Simulation summary

Task: estimate the DFT-r2SCAN result for BiNb2O6 in Pnma (remark: the magnetic order is undecided).
Answer: net magnetic moment μ 0.1 μB per atom

Task: estimate the DFT-r2SCAN result for Ga1 Hf1 Ni2 in P6<sub>3</sub>/mmc.
Answer: volume per atom 14 Å3/atom
Experimentally, Ga1 Hf1 Ni2 (Fm-3m) has a volume of 13.81 Å³/atom (diffraction).

Q: What does r2SCAN+rVV10 give for kesterite copper cadmium germanium sulfide?
A: The bulk modulus B is 80 GPa.

Q: What does the study of a defect (r2SCAN, against HSE06's band edges) give for interstitial Li in LiNbO3-type zinc metagermanate?
A: The ΔH<sub>f</sub> of the defect at E<sub>F</sub> = E<sub>VBM</sub> + E<sub>g</sub>/2 in its most favorable growth limit is 0.95 eV and the E<sub>f</sub>(Li_i) at E<sub>F</sub> = E<sub>VBM</sub> + E<sub>g</sub>/2 with μ_Li at its elemental value is -1.55 eV.

Task: estimate the DFT-HSE06 result for Li5Ba6Cu5MgGe4Si2S24 in P1.
Answer: calculated bandgap 2.9 eV

Q: What does DFT-r2SCAN give for Cu1 Ga1 O8 Rb1 Sb2 in P4<sub>2</sub>/m?
A: The theoretical density is 5.98 g/cm^3, the energy relative to competing phases is 29 meV/atom and the atomization energy per atom is 4.31 eV atom⁻¹.

Task: estimate the DFT-r2SCAN result for calcium metatantalate in R3.
Answer: theoretical density 7.01 g/cm^3, energy relative to competing phases 79 meV/atom and atomization energy per atom 7.08 eV atom⁻¹

Task: estimate the an independent-particle absorption spectrum (r2SCAN, shifted to HSE06's gap) result for orthorhombic YF3 in Pnma (gap: HSE06, wavelength: 589, thickness: 500).
Answer: calculated blueshift of the optical absorption onset from the electronic band gap 0.13 eV, refractive index at 589 nm 1.57 and birefringence at a wavelength of 589 nm 0.036
Measurements on it find a refractive index of 1.46 (at 2500 nm).

Q: What does the study of a defect in DD-RSH-CAM (with r2SCAN's lattice and size correction) give for interstitial H in Ag2 Cd1 S2 Se2 Si1 in C2?
A: The acceptor charge transition level (CTL) of the defect above E<sub>V</sub> in DD-RSH-CAM is 1.69 eV, the distance of the deepest charge transition level from the closer band edge, calculated with DD-RSH-CAM is 0.49 eV, the H<sub>i</sub> donor transition level below the CBM, calculated with DD-RSH-CAM is 0.49 eV and the ΔE<sub>form</sub>(H_i, q = +1, E<sub>F</sub> = E<sub>VBM</sub>) from DD-RSH-CAM with a H<sub>2</sub>(g) reservoir is 0.20 eV.

Task: estimate the HSEsol result for Ag15 B1 Cd8 Ge7 Hg1 Se32 in P1.
Answer: calculated bandgap 0.7 eV

Q: What does DFT-r2SCAN give for Ge3 Th1 in Cmcm?
A: The ΔH<sub>f</sub> is -0.4 eV atom⁻¹.

Task: estimate the DD-RSH-CAM with spin-orbit coupling result for sodium gallate in R-3m.
Answer: calculated bandgap 6.9 eV

Task: estimate the r2SCAN+rVV10 result for Tl2BaSiS4 in P21/c.
Answer: bulk modulus B 27 GPa

Q: What does r2SCAN+D4 give for Ge2P2Se6 in P21/c?
A: The volume per atom is 26 Å3/atom.

Q: What does r2SCAN+D4 give for Sc1 Te3(001) in P2<sub>1</sub>/m?
A: The surface energy γ is 0.1 J/m^2.

Task: estimate the r2SCAN+rVV10 result for Cs2Mg24Te25 in I-4m2.
Answer: G 13 GPa and E 35 GPa